Ni2In-type FeNiGe: theory against experiment

Lattice constant a
- calculated, DFT-PBE: 4.081 Å
- experiment: 4.025 Å (300 K, powder X-ray diffraction)
- experiment: 4.01 Å (NiAs type)
- experiment: 4.016 Å (MnGeNi type, hexagonal)
- experiment: 4.02 Å (powder XRD)

Lattice constant c
- calculated, DFT-PBE: 5.103 Å
- experiment: 5.082 Å (MnGeNi type, hexagonal)
- experiment: 5.085 Å (300 K, powder X-ray diffraction)